Simulation summary

When Li₂SiSe₃ in Cc, No. 9 is calculated with r2SCAN+rVV10, the mean atomic volume is 22.5 Å3/atom. When SrSn₄ in Cmcm, No. 63 is calculated with DFT-r2SCAN, the E_f is -0.29 eV atom⁻¹. We ran HSEsol on AgGaTe₂ in I4̄2d, No. 122 and found that its calculated band gap Eg is 1.21 eV. When it is measured, the band gap is 1.32 eV. When GeSi3 in P-4m2 is calculated with DFT-HSE06, the total magnetic moment per atom is 0.00 μ_B/atom. When Ti₂GeO₆ in P4₂/mnm, No. 136 is calculated with DFT-r2SCAN, the E_f is -2.80 eV atom⁻¹. When C49 HfSi2 in Cmcm is calculated with DFT-PBEsol, the E_f is -0.66 eV atom⁻¹. We ran isotropic Eliashberg theory in r2SCAN on Ti₅Ge₃ in P6₃/mcm, No. 193 and found that its isotropic Eliashberg Tc (r2SCAN, SOC-corrected where applicable) is 0.0 K. When the (001) surface of AgGe2As3 in Cc is calculated with DFT-r2SCAN, the E_surf is 0.52 J m⁻². We ran DFT-r2SCAN on the (101) surface of BeHgSi2As4 in I-4 (remark: may be polar) and found that its E_surf is 0.81 J m⁻². When rutile TiO2 in P42/mnm is calculated with DFT-r2SCAN, the E_f is -3.33 eV atom⁻¹. In the lab, it shows a formation enthalpy of -943.9 kJ/mol (298 K, CODATA review of thermochemical data). When RbY₃Te₄ in P6₃/mmc, No. 194 is calculated with DFT-PBEsol, the E_f is -1.39 eV atom⁻¹. We ran DFT-r2SCAN on B2 FeSi(211) surface (no spin) and found that its work function Φ is 4.84 eV. We ran DFT-r2SCAN on Ta₅Sb₄(210) surface in I4/m, No. 87 (remark: perhaps lowered by a distortion) and found that its E_surf is 0.98 J m⁻². We ran DFT-r2SCAN on NiRhTeO₆ in P4₂nm, No. 102 and found that its mean atomic volume is 10.6 Å3/atom. We ran DFT-r2SCAN on CaTm2O4 in Pnma (remark: 4f moments left out) and found that its total magnetic moment per atom is 0.00 μ_B/atom. We ran DFT-HSE06 on SrIn2P2 in P63/mmc and found that its calculated direct gap Eg^dir is 0.94 eV. We ran DFT-r2SCAN on NbW in Cmmm and found that its mean atomic volume is 16.7 Å3/atom. When hcp Ti is calculated with DFT-r2SCAN, the mean atomic volume is 17.3 Å3/atom. Experiment gives it a volume of 17.66 Å³/atom (diffraction). When Pb₂Sb₂Te₄S in P3̄m1, No. 164 is calculated with AMSET without the carriers' screening of phonons (r2SCAN's bands fitted to HSE06's, with spin-orbit coupling), the electron mobility at 600 K (AMSET) is 117 cm² V⁻¹ s⁻¹, the AMSET-calculated power factor (PF) at 600 K, maximised over electron concentration is 37.8 μW/(cm K²), the n-type Seebeck coefficient S (10¹⁹ cm⁻³, 600 K, AMSET) is -291 μV K⁻¹, the zT_max (n-type, 600 K, assumed κ_lat) is 0.91, the electron drift mobility along the second-best axis at T = 600 K from AMSET is 154 cm² V⁻¹ s⁻¹ and the Fröhlich scattering rate for electrons in the pristine material at 600 K is 71.0 per ps. When Mg₂PbGeP₄ in I4̄, No. 82 is calculated with DFT-r2SCAN, the κph,a (300 K, r2SCAN BTE) is 12.50 W/mK, the r2SCAN lattice thermal conductivity κL in the b direction at 300 K from the phonon Boltzmann equation is 12.50 W/mK, the c-axis κ_lat at 300 K from first-principles Boltzmann transport (r²SCAN) is 12.35 W/mK, the phonon mean free path at which the normalized cumulative κL reaches 0.5 (BTE with r2SCAN, T = 300 K) is 256.0 nm, the direction-averaged phonon thermal conductivity of the isotopically pure crystal at 300 K from the Boltzmann transport equation with r2SCAN is 12.68 W/mK and the r2SCAN BTE 4ph share of heat-carrying phonon scattering at T = 300 K is 7.0 %. When NaAsS₂ in P2₁/c, No. 14 is calculated with r2SCAN+rVV10, the mode-averaged longitudinal polar-optical phonon energy is 34 meV and the static dielectric constant used in the polaron calculation is 8.9. We ran Boltzmann equation in r2SCAN on Mn₂ScO₆ in P3̄1m, No. 162 and found that its mean phonon Γ/ω (r2SCAN, 300 K) is 1.5 %. When U₂V₂O₁₁ in P2₁/c, No. 14 is calculated with DFT-r2SCAN, the E_f is -2.89 eV atom⁻¹. When TmVO₄ in I4₁/a, No. 88 is calculated with DFT-r2SCAN, the crystallographic density Dx is 6.94 g/cm3 and the decomposition energy ΔEd (compound minus competing phases) is 22 meV atom⁻¹. When the (101) surface of CaPd2As in Pnma is calculated with DFT-r2SCAN, the E_surf is 0.89 J m⁻². When AlVO3 in R-3 is calculated with r2SCAN+U, the min ω_opt(Γ) is 245 cm^-1. When HoCrO4Br in C2/m is calculated with r2SCAN+U (remark: 4f levels left out), the calculated direct gap Eg^dir is 0.76 eV and the calculated electronic band gap Eg with SOC included is 0.58 eV. When MgCdZn₂S₄ in Pc, No. 7 is calculated with r2SCANh (remark: without LO-TO splitting), the highest-frequency Γ mode without LO–TO splitting is 357 cm^-1. When Gd₂TiO₅ in Pnma, No. 62 is calculated with DFT-HSE06, the calculated direct gap Eg^dir is 5.25 eV and the calculated electronic band gap Eg with SOC included is 5.13 eV. We ran DFT-r2SCAN on BiSc₂O₂(001) surface in I4/mmm, No. 139 and found that its work function Φ is 5.30 eV. We ran r2SCAN+rVV10 on BeCdGe₂P₄ in I4̄, No. 82 and found that its total magnetic moment per atom is 0.00 μ_B/atom. When Sc₄Te₃ in Cmmm, No. 65 is calculated with DFT-r2SCAN, the total magnetic moment per atom is 0.00 μ_B/atom.